Simulation summary

## Pb3 S1 Te2 (space group I4/mmm), +1.2% strain applied along the [001] axis
PBEsol results
atomic volume: 31.3 A^3/atom

## SnPtS4, sheet, +2% biaxial strain in its plane
HSE06@PBE results
computed band gap E_g: 2.17 eV

## β-silicon nitride, initial symmetry P63/m
HSE06@PBE results
computed band gap E_g: 5.78 eV
measured: Si3N4 (amorphous): band gap 5.0 eV (stoichiometric)

## Cd1 O7 Sb2 Zn1 (space group Imma)
PBEsol results
mass density: 6.691 g/cm3
average distance from each atom to its closest neighbor: 2.021 angstrom
lattice parameter a: 7.150 angstrom
cell parameter along the b axis: 7.241 angstrom
lattice constant c: 10.22 angstrom
mean Sb-site bond distance (CN = 6): 1.968 angstrom

## Al3 As1 P2 (space group Imm2), +2% [001] uniaxial strain, lateral dimensions fixed
PBEsol results
total energy per atom referenced to zero strain: 3.082 meV/atom
uniaxial stress (tension positive): 2.378 GPa

## O6 Pb2 Ti1 V1 (space group P4/mmm)
SevenNet-l3i5 (machine-learned potential) results
atomic volume: 12.3 A^3/atom

## Mg4GaSb (space group R-3m)
PET-MAD-S 1.6 (machine-learned potential) results
wavenumber of the lowest-lying optical phonon at the Brillouin zone centre (negative if imaginary): 73.10 cm⁻¹

## ZrNb5N6 (space group R32), +3% biaxial strain in the (10-10) plane
PBE results
remark: doubtful: the average over energy may be far from the value at the Fermi level itself, and can even change the other way
DOS within ~0.4 eV of E_F: 0.296 states/eV per atom

## HfZrS4 (space group P21/m)
PBE results
remark: doubtful: it includes the strain energy of another functional's geometry
heat of formation: -1.56 eV per atom

## As1 Ga2 N1 (space group P-4m2), under +3.38% shear between [100] and [001]
PET-OMAD-S (machine-learned potential) results
total energy per atom referenced to zero strain: 4.180 meV/atom
τ: 2.342 GPa

## S1 Te2 Y2 (space group P-6m2)
MACE-MPA-0 (machine-learned potential) results
heat of formation: -1.50 eV per atom

## MgCdSn2O6 (space group Pmn21), +0.75% biaxial strain in the (001) plane
PBEsol results
electron effective mass: 0.21 m₀

## Co1 Pd1 Si1 (space group Pm)
PBE results
remark: doubtful
DOS within ~0.4 eV of E_F: 0.684 states/eV per atom

## Co1 Fe3 Ni1 (space group Fmm2)
MEAM (force field) results
G_H: 67.14 GPa
E_VRH: 180.0 GPa

## hcp cadmium (space group P6_3/mmc)
MACE-MPA-0 (machine-learned potential) results
atomic volume: 23.0 A^3/atom
measured: volume 21.59 Å³/atom (diffraction)

## cubic BaTiO3 (space group Pm-3m), +4.5% uniaxial strain along [001], other dimensions held
PBE results
electron effective mass: 0.62 m₀
measured: unstrained BaTiO3 (P4mm): electron mass 6.5 m_e

## MoRu (space group P4/mmm), on the lattice of TaRu
r²SCAN+rVV10 results
computed band gap E_g: 0.00 eV
measured: unstrained Mo0.5Ru0.5 (alloy): band gap 0 eV (a metal, no gap)

## S1 Se1 W1 (space group P3m1), using the GeSSe cell parameters
rev-vdW-DF2 results
DOS within ~0.2 eV of E_F: 0.401 states/eV per atom
average electron speed at the Fermi level: 2.698 10⁵ m/s
G_H: 26.84 GPa
E_VRH: 59.50 GPa
single-crystal elastic constant C11: 103.8 GPa
single-crystal elastic constant C12: 3.39 GPa

## Al1 O6 Sc1 Y2 (space group R-3)
PBEsol results
mass density: 5.103 g/cm3
average distance from each atom to its closest neighbor: 1.984 angstrom
lattice parameter a: 5.467 angstrom
lattice constant c: 13.04 angstrom
mean Y-site bond distance (CN = 3): 2.216 angstrom

## Na2LaYO4 (space group C2/m), -3% uniaxial strain along [100], other dimensions held
SevenNet-l3i5 (machine-learned potential) results
total energy per atom referenced to zero strain: 4.089 meV/atom
uniaxial stress (tension positive): -2.866 GPa

## N4 Nb1 Zr3 (space group Cmmm), under +6.75% shear between [001] and [100]
WC results
DOS within ~0.2 eV of E_F: 0.396 states/eV per atom

## Ge1 Pb4 Sn3 (space group P2), +2% strain applied along the [001] axis
PBEsol+SOC results
computed band gap E_g: 0.00 eV

## S2 Se2 Si1 Sn1, 2D sheet
PBEsol results
lattice parameter a: 3.541 angstrom
cell parameter along the b axis: 6.182 angstrom
average distance from each atom to its closest neighbor: 2.429 angstrom
thickness between the outermost atoms: 2.949 angstrom
min. Sn–1NN distance: 2.562 angstrom
maximum distance from Sn to its first-shell neighbors: 2.652 angstrom

## RbLaAsCl (space group R3m), -1% biaxial strain in the (0001) plane
SevenNet-0 (machine-learned potential) results
atomic volume: 33.9 A^3/atom

## Ag1 Br2 F3 Na4 (space group Immm), -2% strain applied along the [010] axis
PBEsol results
atomic volume: 18.0 A^3/atom

## Ba2 O1 Te1 (space group P3m1), under 4.5 GPa
PBE results
remark: without LO-TO splitting
highest phonon wavenumber at q = 0 (without LO–TO splitting): 344 cm⁻¹

## Be1 Hg2 Mg1 S4 (space group P3m1)
MACE-MPA-0+D3(BJ) (machine-learned potential) results
atomic volume: 22.0 A^3/atom

## Er2 Ni12 P7 (space group P-6)
PBE results
lattice parameter a: 9.012 angstrom
lattice constant c: 3.670 angstrom

## wurtzite aluminum arsenide
PBEsol results
remark: without LO-TO splitting
highest phonon wavenumber at q = 0 (without LO–TO splitting): 357 cm⁻¹
measured: AlAs (zinc blende, F-43m): highest zone-centre phonon 363 cm⁻¹ (Raman)

## ZrTiO4 (zirconium titanate) (space group P-4m2)
rSCAN results
computed band gap E_g: 2.80 eV
measured: ZrTiO4 (alloy, Pbcn): band gap 3.65 eV (diffuse reflectance at room temperature)

## Al1 As1 Bi3 Ga2 In1 (space group Cm), +2% strain applied along the [010] axis
PET-OMat-S (machine-learned potential) results
atomic volume: 32.8 A^3/atom

## Hg1 S3 Te1 Zn3 (space group Cm), +1.5% strain applied along the [001] axis
LDA results
remark: doubtful: it includes the strain energy of another functional's geometry
total energy per atom referenced to zero strain: 2.156 meV/atom